First-principles data

According to DFT-r2SCAN, MgSiO<sub>3</sub> [R32] (at 2 GPa) (remark: without LO-TO splitting) has a highest phonon wavenumber at q = 0 (without LO–TO splitting) of 849 cm-1. In the lab, MgSiO3 (R-3) at ambient pressure shows a highest zone-centre phonon of 802 cm⁻¹ (powder, 293 K, Raman spectroscopy).

According to DFT-PBEsol, WRuRhPt [Pmmm] (remark: without LO-TO splitting) has a highest phonon wavenumber at q = 0 (without LO–TO splitting) of 211 cm-1.

According to PET-OMat-S (machine-learned potential), SrAg<sub>2</sub>PbS<sub>4</sub> [I222] (on the lattice of SrAg2GeS4) (remark: without LO-TO splitting) has a highest phonon wavenumber at q = 0 (without LO–TO splitting) of 319 cm-1.

At the PET-OMAD-S (machine-learned potential) level, AlB2-type HfB2 [P6/mmm] (+3% uniaxial strain along [11-20], other dimensions held) (remark: without LO-TO splitting) shows a highest phonon wavenumber at q = 0 (without LO–TO splitting) of 746 cm-1.

At the PET-MAD-S 1.6 (machine-learned potential) level, LiAlI4 [I-4] (-1% biaxial strain in the (100) plane) (remark: without LO-TO splitting) shows a highest phonon wavenumber at q = 0 (without LO–TO splitting) of 335 cm-1.

At the DFT-HSE06 level, YSc<sub>2</sub>AlN<sub>4</sub> [R-3m] (at 6 GPa) (remark: without LO-TO splitting) shows a highest phonon wavenumber at q = 0 (without LO–TO splitting) of 723 cm-1.

At the r²SCAN+D3(BJ) level, LiAlO<sub>2</sub> [I-42d] (on the lattice of LiGaO2) (remark: without LO-TO splitting) shows a highest phonon wavenumber at q = 0 (without LO–TO splitting) of 749 cm-1.

According to DFT-PBEsol, CaMgGe [F-43m] (remark: without LO-TO splitting) has a highest phonon wavenumber at q = 0 (without LO–TO splitting) of 226 cm-1.

At the DFT (LDA) level, ZnCd<sub>2</sub>SeTe<sub>2</sub> [P3m1] (remark: without LO-TO splitting) shows a highest phonon wavenumber at q = 0 (without LO–TO splitting) of 192 cm-1.

According to DFT-HSE06, La<sub>6</sub>LuScO<sub>2</sub> [Fm-3m] (-0.5% biaxial strain in the (001) plane) (remark: without LO-TO splitting) has a highest phonon wavenumber at q = 0 (without LO–TO splitting) of 301 cm-1.

According to MACE-MPA-0 (machine-learned potential), Ba<sub>2</sub>CaTaO<sub>6</sub> [C2/m] (remark: without LO-TO splitting) has a highest phonon wavenumber at q = 0 (without LO–TO splitting) of 713 cm-1.

At the DFT-r2SCAN level, orthorhombic MgSiN<sub>2</sub> (+2.25% biaxial strain in the (100) plane) (remark: without LO-TO splitting) shows a highest phonon wavenumber at q = 0 (without LO–TO splitting) of 931 cm-1. As measured, unstrained MgSiN2 (wurtzite-derived orthorhombic, Pna21) has a highest zone-centre phonon of 1026 cm⁻¹ (powder, Raman).

According to DFT-PBEsol, CsIrTe<sub>2</sub> [P6<sub>3</sub>/mmc] (remark: without LO-TO splitting) has a highest phonon wavenumber at q = 0 (without LO–TO splitting) of 177 cm-1.

At the DFT (LDA) level, Ag2HgGeS4 [I-42m] (-3% biaxial strain in the (001) plane) (remark: without LO-TO splitting) shows a highest phonon wavenumber at q = 0 (without LO–TO splitting) of 384 cm-1.

According to PET-OMat-S+D3(BJ) (machine-learned potential), SnH<sub>4</sub> [C2/c] (at 2 GPa) (remark: without LO-TO splitting) has a highest phonon wavenumber at q = 0 (without LO–TO splitting) of 1895 cm-1.

According to DFT-HSE06, WAlC<sub>2</sub> [P3m1] (remark: without LO-TO splitting) has a highest phonon wavenumber at q = 0 (without LO–TO splitting) of 822 cm-1.

According to r²SCAN+D3(BJ), GeN [Pnnm] (remark: without LO-TO splitting) has a highest phonon wavenumber at q = 0 (without LO–TO splitting) of 878 cm-1.

At the DFT-r2SCAN level, Ga<sub>3</sub>Al<sub>2</sub>N<sub>4</sub>P [R3m] (+0.5% biaxial strain in the (10-10) plane) (remark: without LO-TO splitting) shows a highest phonon wavenumber at q = 0 (without LO–TO splitting) of 745 cm-1.

At the r²SCAN+rVV10 level, PtTeSe4 [C2/m] (remark: without LO-TO splitting) shows a highest phonon wavenumber at q = 0 (without LO–TO splitting) of 223 cm-1.

According to DFT-r2SCAN, Cd<sub>2</sub>ZrO<sub>4</sub> [Imma] (on the lattice of Mg2ZrO4) (remark: without LO-TO splitting) has a highest phonon wavenumber at q = 0 (without LO–TO splitting) of 798 cm-1.

According to DFT-r2SCAN, ZnSb<sub>2</sub> [Pna2<sub>1</sub>] (remark: without LO-TO splitting) has a highest phonon wavenumber at q = 0 (without LO–TO splitting) of 208 cm-1.

According to r²SCAN+D3(BJ), Bi<sub>2</sub>Br<sub>4</sub>ICl [Cm] (remark: without LO-TO splitting) has a highest phonon wavenumber at q = 0 (without LO–TO splitting) of 203 cm-1.

At the DFT-r2SCAN level, CoPt<sub>3</sub>Al<sub>4</sub> [R3] (at 6 GPa) (remark: without LO-TO splitting) shows a highest phonon wavenumber at q = 0 (without LO–TO splitting) of 392 cm-1.

At the rVV10 level, Sn<sub>2</sub>TaS<sub>3</sub>Te<sub>3</sub> [P3m1] (remark: without LO-TO splitting) shows a highest phonon wavenumber at q = 0 (without LO–TO splitting) of 314 cm-1.